Pb5S3SeTe in R3m, Al substituting for Pb (site 1 of 5), 1 in 20
functional: DFT-PBEsol
a-axis lattice constant: 4.269 angstrom
c lattice constant: 51.78 angstrom
average of the 6 shortest interatomic distances from the doping site: 2.503 angstrom
per-atom volume change ΔV/V0: -1.423 %

CdCsF3 in R-3m, Au on the Cd site (AuCd), ε_biaxial = +3%, strain plane (111) in the ordered-cell basis, Au doping level 25%
functional: HSE06@PBE
remark: doubtful
theoretical widest DOS gap near the Fermi level EF: 2.379 eV

Ba2O6SnZr in P4/mmm, neutral Sn-site vacancy (VSn), simulation box of 40 atoms
functional: DFT-PBE
mean radial shift ⟨Δr⟩ of the defect's first neighbours (negative if inward): 0.120 angstrom
maximum displacement of a host atom from its unrelaxed position: 0.170 angstrom

ordered Mg0.2Zn0.8O in R3m, neutral O-site vacancy (VO) (site 3 of 5), simulation box of 30 atoms
functional: DFT-PBE
mean radial shift ⟨Δr⟩ of the defect's first neighbours (negative if inward): -0.183 angstrom
maximum displacement of a host atom from its unrelaxed position: 0.252 angstrom

LaYH6O6 in P-6
functional: MACE-MPA-0 (machine-learned potential)
average volume per atom: 9.7 Å³ per atom

GaAl4As3Sb2 in R3m, (11-20) surface, 4.2 Å film
functional: DFT-PBE
⟨dNN⟩: 2.472 angstrom
distance between the top and bottom atomic planes of the slab: 2.993 angstrom
shortest interatomic distance: 2.417 angstrom

C15 Ir2Sc
functional: DFT-PBEsol
average DOS within approximately ±0.4 eV of the Fermi level: 0.790 states/eV per atom

NTa2 in I4_1/amd, (110) face, 7.7 Å thick
functional: optB86b-vdW
theoretical band gap Eg: 0.00 eV
experiment: bulk NTa2 (hexagonal, P63/mmc): band gap = 0 eV (metallic, no gap)

ordered W0.5Mo0.5GeSi in C2/m, (100) face, 4.0 Å thick
functional: BLYP
theoretical band gap Eg: 0.00 eV

SnSSe in P3m1
functional: HSE06@PBE
theoretical band gap Eg: 1.22 eV
experiment: SnSSe (alloy, P-3m1): band gap = 1.59 eV (nanostructure, diffuse reflectance)

InGaPSb in P3m1, (11-20) surface, 8.4 Å film
functional: DFT-PBEsol
⟨dNN⟩: 2.453 angstrom
distance between the top and bottom atomic planes of the slab: 7.110 angstrom
shortest interatomic distance: 2.297 angstrom

TiSi in Cmmm, (100) surface, 7.2 Å film
functional: DFT (LDA)
surface energy: 1.84 J m⁻²

rock-salt ZrC in Fm-3m
functional: DFT-PBEsol
average volume per atom: 12.7 Å³ per atom
experiment: volume = 12.98 Å³/atom (298 K, diffraction)

rhombohedral In2S4Zn
functional: DFT (LDA)
remark: doubtful: it includes the strain energy of another functional's geometry
formation energy from the elements: -0.70 eV atom⁻¹

NTa, (11-20)-oriented slab, thickness of about 7 Å, with substitution of the outermost Ta by V
functional: DFT-PBEsol
DOS spin polarization near EF: 16.25 %

InO4V in Cmcm, Sn on the In site (Sn_In), 16.7% Sn doping
functional: DFT-PBE
theoretical widest DOS gap near the Fermi level EF: 2.392 eV
theoretical energy of the lowest unoccupied state relative to the highest occupied state: 0.071 eV